Calculated properties

Within DFT (r2SCAN), Ni$_{2}$Pd (Pnma, No. 62) is found to have a volume of 12.2 Å³/atom. Within DFT (r2SCAN), Sc$_{3}$Ru$_{3}$GaGe$_{2}$ (P$\bar{6}$2m, No. 189) is found to have a volume of 16.1 Å³/atom. Within DFT (r2SCAN), Mg3ZrAg2 (P4/mmm) is found to have a volume of 19.6 Å³/atom. Within DFT (r2SCAN), Ti$_{4}$Rh$_{5}$Ga (P4/mmm, No. 123) is found to have a volume of 14.5 Å³/atom. Within DFT (r2SCAN), Hg$_{3}$HfSe$_{2}$F$_{6}$ (P$\bar{3}$m1, No. 164) is found to have a volume of 19.3 Å³/atom. Within DFT (r2SCAN), HfMnGe (I4/mmm) is found to have a volume of 16.8 Å³/atom. SrAg2HgBr6 (R3) was studied in r2SCAN+rVV10, where its volume equals 29.6 Å³/atom. MgPd$_{2}$Ag$_{2}$ (C2/m, No. 12) was studied in DFT (r2SCAN), where its volume equals 16.2 Å³/atom. Within DFT (r2SCAN), Zr$_{6}$IrAs$_{2}$ (P$\bar{6}$2m, No. 189) is found to have a volume of 20.1 Å³/atom. Tl2HgNp3O12 (C2/m) was studied in DFT (r2SCAN), where its volume equals 17.9 Å³/atom. Within r2SCAN+U, Sr$_{3}$CuSb$_{2}$O$_{9}$ (C2/m, No. 12) is found to have a volume of 12.8 Å³/atom. Within r2SCAN+U, NiP$_{4}$O$_{11}$ (P2$_{1}$/c, No. 14) is found to have a volume of 12.8 Å³/atom. In experiments on it, the volume is 12.85 Å³/atom (299 K, diffraction).